Computed values

[GGA-PBE] WMo2ReS8 [Pmm2], -1.2% uniaxial strain along [010]: calculated energy gap = 0.00 eV
[GGA-PBE] cubic perovskite lead(II) titanate, initialized in Pm-3m symmetry: calculated minimum direct energy gap = 1.671 eV
[GGA-PBEsol] Zn4SSe2Te [Pmm2]: E_form = -0.61 eV atom⁻¹
[GGA-PBEsol] MoW3O12 [No. 123]: E_form = -2.13 eV atom⁻¹
[GFN1-xTB (tight binding)] 3C-carborundum, +0.5% (111) biaxial strain: strain energy = 0.860 meV/atom, mean in-plane stress σ∥ (positive = tensile) = 2.441 GPa
[PET-OMat-S (machine-learned potential)] Bi2Ag3In2 [No. 12]: E_form = 0.09 eV atom⁻¹
[r²SCAN] AlSc2N3 [No. 71], -3% (001) biaxial strain: lowest optical phonon frequency at Γ (imaginary shown as negative) = 228.1 cm-1
[GGA-PBEsol] AlB3N3P [No. 8], +1% (001) biaxial strain: first-shell N bond distance (max.) = 1.594 Å, strain component in the direction normal to (001) = -0.424 %
[AM05] NiPt2Pd3Ge3 [No. 6]: calculated energy gap = 0.00 eV
[LDA] MnTe (manganese monotelluride) [No. 194], at 6 GPa (remark: doubtful): density of electronic states g(E) within roughly 0.2 eV on either side of the Fermi level = 0.461 states/eV per atom
[GGA-PBE] NiCo2Ru [No. 156]: density of electronic states g(E) within roughly 0.2 eV on either side of the Fermi level = 1.160 states/eV per atom, ⟨vF⟩ = 2.833 10⁵ m/s, spin polarization around the Fermi energy = -28.39 %, largest local spin magnetic moment μ_spin = 1.698 μ_B
[rev-vdW-DF2] Zr2TiMoS8 [P2/m], +1% uniaxial strain along [100]: density of electronic states g(E) within roughly 0.4 eV on either side of the Fermi level = 0.406 states/eV per atom, strain energy = 0.786 meV/atom, axial stress under uniaxial loading (tensile positive) = 1.334 GPa
[HSEsol] AlInB2N4 [No. 156]: calculated energy gap = 1.99 eV
[GGA-PBE] Cd4SSe2Te [No. 6] (remark: without LO-TO splitting): ω_max(Γ) = 241 cm-1
[MACE-MPA-0 (machine-learned potential)] PtSr2TeO6 [No. 87]: E_form = -1.80 eV atom⁻¹
[PBE0@PBE] Mg2SnGeO6 [R3]: calculated minimum direct energy gap = 4.774 eV
[GGA-PBE] hexagonal molybdenum monophosphide, +2% (10-10) biaxial strain: lowest optical phonon frequency at Γ (imaginary shown as negative) = 369.3 cm-1
[GGA-PBEsol] Zr2SrBaO6 [No. 38]: conduction-band effective mass = 0.53 m₀
[PET-OMat-S (machine-learned potential)] calcite-type gallium orthoborate, +3% (0001) biaxial strain, out-of-plane dimension fixed: strain energy = 25.87 meV/atom, mean in-plane stress σ∥ (positive = tensile) = 14.10 GPa
[SevenNet-0 (machine-learned potential)] Be7HgTe8 [No. 6]: average volume per atom = 24.2 Å³/atom
[PET-OMAD-S+D3(BJ) (machine-learned potential)] Al3GaN4 [No. 156], +0.8% uniaxial strain parallel to [0001]: strain energy = 0.670 meV/atom, axial stress under uniaxial loading (tensile positive) = 2.614 GPa
[r2SCAN+D4] ZnMg2O3 [No. 164], +1.2% (0001) biaxial strain: average volume per atom = 9.5 Å³/atom
[PET-MAD-S 1.6 (machine-learned potential)] MoHfCSi [No. 160]: arithmetic mean of the Voigt and Reuss shear moduli = 91.58 GPa, VRH Young's modulus = 237.3 GPa, c11 = 301.1 GPa, c12 = 117.3 GPa, c13 = 145.0 GPa, c33 = 333.1 GPa
[GGA-PBEsol] Fe3VN [No. 221] (remark: doubtful): average volume per atom = 10.2 Å³/atom
[GGA-PBE] WInAl5O12 [No. 1], +1% (001) biaxial strain, out-of-plane dimension fixed: hole effective mass (harmonic mean over directions) = 3.326 m₀, strain energy = 2.530 meV/atom, mean in-plane stress σ∥ (positive = tensile) = 4.426 GPa
[GGA-PBEsol] NiCoSi2 [No. 31]: density of electronic states g(E) within roughly 0.2 eV on either side of the Fermi level = 0.329 states/eV per atom
[r2SCAN+rVV10] vacancy-ordered double perovskite cesium hexaiodoplatinate(IV), +0.8% (111) biaxial strain: strain energy = 0.422 meV/atom, mean in-plane stress σ∥ (positive = tensile) = 0.233 GPa
[rigid-ion Morse (force field)] modified spinel dimagnesium silicate, -0.5% uniaxial strain parallel to [001]: strain energy = 0.136 meV/atom, axial stress under uniaxial loading (tensile positive) = -0.891 GPa
[PET-OMat-S (machine-learned potential)] C15 HfW2 [Fd-3m], +3% uniaxial strain along [111]: average volume per atom = 18.6 Å³/atom [measured: unstrained HfW2 (Fd-3m): volume 18.23 Å³/atom (diffraction)]
[PBE+D3(BJ)] Mo3VS8 [No. 187] (remark: doubtful): density of electronic states g(E) within roughly 0.4 eV on either side of the Fermi level = 0.210 states/eV per atom
[GGA-PBEsol] AlSc3N4 [No. 65], +1.6% (001) biaxial strain, out-of-plane dimension fixed: strain energy = 8.299 meV/atom, mean in-plane stress σ∥ (positive = tensile) = 7.995 GPa
[GGA-PBE] AgCu2Al [F-43m]: unit-cell parameter a = 6.093 Å, theoretical density = 7.691 g/cc, nearest-neighbor distance averaged over all atoms = 2.638 Å